Q: What does r2SCAN+rVV10 give for La1 Na2 P3 Zn2 (I4/mmm, no. 139)?
A: The average volume per atom is 21 Å³/atom.

Q: What does GGA-PBE give for Cs1 F6 Lu1 Tl2 (P2₁/c, no. 14)?
A: The average volume per atom is 23 Å³/atom.

Q: What does r2SCAN meta-GGA give for Li7 Rh1 (P6̄m2, no. 187)?
A: The average volume per atom is 16 Å³/atom.

Q: What does GGA-PBE give for Li1 Mn2 Te4 Zn1 (I4̄, no. 82)?
A: The average volume per atom is 30 Å³/atom.

Task: estimate the r2SCAN+rVV10 result for I2 Ir1 La2 (R3̄m, no. 166).
Answer: average volume per atom 34 Å³/atom

Task: estimate the r2SCAN+rVV10 result for PbSn3Te4 (Pm-3m).
Answer: average volume per atom 32 Å³/atom

Q: What does r2SCAN meta-GGA give for In7 Pt2 Sm1 (I4/mmm, no. 139)?
A: The average volume per atom is 23 Å³/atom.

Task: estimate the GGA-PBE result for Cr1 F5 V1 (C2/c, no. 15).
Answer: average volume per atom 13 Å³/atom

Task: estimate the r2SCAN meta-GGA result for Ba1 Mn1 O2 (Ima2, no. 46).
Answer: average volume per atom 17 Å³/atom

Q: What does r2SCAN meta-GGA give for As4 Li1 Mo5 (I4̄, no. 82)?
A: The average volume per atom is 16 Å³/atom.

Task: estimate the r2SCAN meta-GGA result for Co1 Sb1 Sc1 (Pnma, no. 62) (without spin polarization).
Answer: average volume per atom 18 Å³/atom

Task: estimate the r2SCAN meta-GGA result for Co1 Fe3 (P4/mmm, no. 123).
Answer: average volume per atom 12 Å³/atom

Q: What does GGA-PBE give for Os1 Sb1 Zr1 (F4̄3m, no. 216)?
A: The average volume per atom is 22 Å³/atom.

Q: What does r2SCAN meta-GGA give for Be2 N2 O1 Si1 (I4̄m2, no. 119)?
A: The average volume per atom is 8 Å³/atom.

Q: What does HSE06 hybrid DFT give for KAgF3 (Pnma)?
A: The average volume per atom is 17 Å³/atom.
Experimentally, it has a volume of 16.09 Å³/atom (293 K, diffraction).

Q: What does r2SCAN meta-GGA give for Cs3Fe4(PO4)4 (Pm)?
A: The average volume per atom is 18 Å³/atom.